Calculated properties

Within rVV10, triclinic C6H12S2 (P-1, No. 2) (at a pressure of 1 GPa) is found to have a volume per atom of 9 A^3/atom.
monoclinic yttrium oxyorthogermanate (Y2GeO5) (C2/c, No. 15) was studied in r2SCAN meta-GGA, where its volume per atom equals 14 A^3/atom. In experiments on Y2GeO5 (C2/c), the volume is 14.09 Å³/atom (300 K, diffraction).
Within SevenNet-l3i5 (machine-learned potential), monoclinic PbMg2SrTe4 (P2/m, No. 10) is found to have a volume per atom of 32 A^3/atom.
Within DFT (PBEsol), Ti5VAlC3 (R3m) (-1% uniaxial strain along [0001]) is found to have a volume per atom of 13 A^3/atom.
monoclinic ScCdMgN (P2/m, No. 10) was studied in DFT (PBEsol), where its volume per atom equals 18 A^3/atom.
SnGe3Se3Te (Amm2) (+2% biaxial strain in the (100) plane) was studied in HSE06 hybrid DFT, where its volume per atom equals 26 A^3/atom.
Within r2SCAN meta-GGA, monoclinic IrFeCaGe2 (C2, No. 5) is found to have a volume per atom of 18 A^3/atom.
tetragonal HfCrF6 (I4/mmm, No. 139) ((101)-layered antiferromagnetic order) was studied in DFT (PBEsol), where its volume per atom equals 17 A^3/atom.
monoclinic ordered As2S0.5Se2.5 (C2/m, No. 12) was studied in PET-OMat-S (machine-learned potential), where its volume per atom equals 25 A^3/atom.
Within r2SCAN meta-GGA, monoclinic InAsS2 (C2/m, No. 12) is found to have a volume per atom of 26 A^3/atom.
BaIn6Al2 (P4/mmm) was studied in r2SCAN meta-GGA, where its volume per atom equals 27 A^3/atom.
Within DFT (PBEsol), rhombohedral MoVF6 (R-3, No. 148) is found to have a volume per atom of 13 A^3/atom.
rhombohedral Cd3HgS2Se2 (R3m, No. 160) was studied in r2SCAN meta-GGA, where its volume per atom equals 27 A^3/atom.
orthorhombic Hg6Cd2Sr (Immm, No. 71) was studied in DFT (PBEsol), where its volume per atom equals 25 A^3/atom.
monoclinic Bi6S2Te7 (C2/m, No. 12) (under biaxial strain of -4.5% in the (100) plane) was studied in r2SCAN+D3(BJ), where its volume per atom equals 34 A^3/atom.
Within rev-vdW-DF2, monoclinic ordered NiSe1.5S0.5 (C2/m, No. 12) (33% unlike-species pairs, C2/m ordering) is found to have a volume per atom of 17 A^3/atom.